According to HSE06, calcite-type AlBO3 has a calculated band gap of 7.9 eV.

In the lab, Cu2ZnSiTe4 (I-42m) shows a band gap of 1.47 eV (tetragonal). At the HSEsol level, stannite Cu2ZnSiTe4 (I-42m, no. 121) shows a calculated band gap of 1.1 eV.

According to r2SCAN+U, BaFeAlO4 (C2, no. 5) has a calculated band gap of 3.7 eV.

Measurements on NbI5 (phase not stated) find a band gap of 1.0 eV. At the HSE06 level, NbI5 (P63/mmc) shows a calculated band gap of 1.8 eV.

At the r2SCAN+rVV10 level, ReO2I2 (P4/mmm, no. 123) shows a calculated band gap of 0.0 eV.

At the HSE06 level, Ba3PdBr4 (I4/mcm, no. 140) shows a calculated band gap of 1.3 eV.

At the r2SCAN+U level, KAgCrF6 (P2/m, no. 10) shows a calculated band gap of 0.1 eV.

According to r2SCANh, fergusonite LuNbO4 (C2/c) has a calculated band gap of 5.0 eV.

According to r2SCAN, Mn3As2 (P4/nmm, no. 129) has a calculated band gap of 0.0 eV.

At the HSE06 level, (C2H3N3)2(I2) (P-1, no. 2) shows a calculated band gap of 3.3 eV.

At the r2SCAN level, YB3C (Cmmm, no. 65) shows a calculated band gap of 0.0 eV.

When MnO (manganosite, Fm-3m) is measured, the band gap is 3.6 eV. According to r2SCAN+rVV10, MnO (I-4m2, no. 119) has a calculated band gap of 0.4 eV.

At the r2SCAN+U level, MnSiF6 (P312) shows a calculated band gap of 5.9 eV.

At the r2SCAN+U level, LiFe3O4 (Pmmn) shows a calculated band gap of 1.4 eV.

According to HSE06, NaLiWO4 (R-3, no. 148) has a calculated band gap of 6.5 eV.

When AgI (wurtzite, P63mc) is measured, the band gap is 2.8 eV (300 K). According to r2SCAN, AgI (Fm-3m) has a calculated band gap of 1.2 eV.

According to r2SCAN, Hf8Rh5B6 (Pm-3m, no. 221) has a calculated band gap of 0.0 eV.

At the PBE level, DyAsS (Pnma, no. 62) (remark: 4f levels left out) shows a calculated band gap of 0.0 eV.

In experiments on CaAuIn2 (Cmcm), the band gap is 0 eV (metallic, no gap). According to PBE, CaAuIn2 (Cmcm, no. 63) has a calculated band gap of 0.0 eV.

At the r2SCAN level, La2Al3Br15 (R32) shows a calculated band gap of 3.5 eV.

According to HSEsol, Na4SI2 (I4/mmm, no. 139) has a calculated band gap of 3.5 eV.

At the HSE06 level, KLi2BAs2 (I4/mmm, no. 139) shows a calculated band gap of 1.9 eV.

According to HSE06, tetragonal Ru2Sn3 has a calculated band gap of 0.1 eV.

According to r2SCAN0, LuYCl6 (R3, no. 146) has a calculated band gap of 7.5 eV.